Simulation summary

Formula  Symmetry  Case  Functional  Remark  Result  observed
Mo2NiPt  No. 25  at p = 4 GPa  r2SCAN+SOC  -  mean atomic volume 13.9 Å³/atom  -
C16H4Cl4N4  No. 2  at p = 1.5 GPa  HSE06+D3  -  calculated smallest valence-to-conduction band gap at the same k-point 2.343 eV  -
Hf2SnV2Te10  No. 164  -  rVV10  without LO-TO splitting  maximum zone-center phonon frequency (no LO-TO splitting) 219 cm-1  -
Ga2Al6N6AsP  Cm  +2% uniaxial strain along [100]  r²SCAN  -  mean atomic volume 13.1 Å³/atom  -
AsFCl2  No. 8  at p = 1 GPa  optB88-vdW  -  hole effective mass mh* harmonically averaged over directions 1.522 m0  -
Tl3WO3F3  No. 146  at p = 4 GPa  GGA-PBEsol  -  effective mass of electrons 0.66 m0  -
Mn3NiSi4  No. 146  -  SevenNet-0 (machine-learned potential)  without LO-TO splitting  maximum zone-center phonon frequency (no LO-TO splitting) 402 cm-1  -
Mn4Co3Ni  I4/mmm  -  rVV10  -  local orbital moment on the most magnetic species 0.019 μ_B; isotropic Poisson ratio (VRH) 0.276; longitudinal wave velocity of the polycrystalline aggregate 6.289 km/s; aggregate shear-wave velocity VS 3.499 km/s; ΘD (elastic) 506.8 K  -
PtFe15  No. 221  +1% strain applied along the [001] axis  TM  -  density of states N(E) averaged over approximately EF ± 0.4 eV 0.820 states/eV per atom; degree of spin polarisation around EF 16.93 %; highest spin moment of any atom 2.444 μ_B  -
Fe3Se3S  No. 166  -  GGA-PBEsol  doubtful  formation energy per atom -0.28 eV per atom  -
AuCuS  Cmcm  -  GGA-PBEsol  -  formation energy per atom -0.08 eV per atom  -
K2ZrTiO6  No. 8  +1.6% strain along [100], no Poisson relaxation  GGA-PBEsol  doubtful  hole effective mass mh* harmonically averaged over directions 4.104 m0  -
CdAg4As2  No. 166  -  HSE  doubtful: it includes the strain energy of another functional's geometry  formation energy per atom 0.07 eV per atom  -
InAlO3  R3c  -2% biaxial strain in the (10-10) plane  GGA-PBEsol  -  calculated smallest valence-to-conduction band gap at the same k-point 2.464 eV  -
AuCd-type MoPt  -  -  MS0  -  mean atomic volume 14.8 Å³/atom  -
GaSe3  No. 63  -  rev-vdW-DF2  -  mean atomic volume 23.3 Å³/atom  -
Co3Pd2  P4/mmm  -  BEEF-vdW  -  net spin moment 1.24 Bohr magnetons per atom  -
Au2Ni2In2BiSb  Pm  -  OFR2  doubtful: it includes the strain energy of another functional's geometry  formation energy per atom -0.14 eV per atom  -
C18H12CuS12  No. 2  -  TM  -  density of states N(E) averaged over approximately EF ± 0.4 eV 0.138 states/eV per atom  -
Hf2CrSi2  No. 12  ISPIN = 1  MS1  -  density of states N(E) averaged over approximately EF ± 0.4 eV 0.613 states/eV per atom  -
LaAg3Al2  P6/mmm  -  MS-PBEl  -  density of states N(E) averaged over approximately EF ± 0.2 eV 0.527 states/eV per atom  -
AgCd2GaS4  No. 31  -2.4% strain applied along the [001] axis  HSE  -  calculated band gap 2.32 eV  unstrained AgCd2GaS4 (Pmn21): band gap 2.15 eV (300 K)
Co4Ni3Ir  P2/m  -  GGA-PBEsol  -  formation energy per atom 0.04 eV per atom  -
Na3TeF  Pm-3m  +1.5% biaxial strain in the (001) plane  HSE  -  calculated smallest valence-to-conduction band gap at the same k-point 3.194 eV; hole effective mass mh* harmonically averaged over directions 0.756 m0; strain-induced change in total energy 1.818 meV atom⁻¹; avg. in-plane stress (+ = tension) 0.947 GPa  -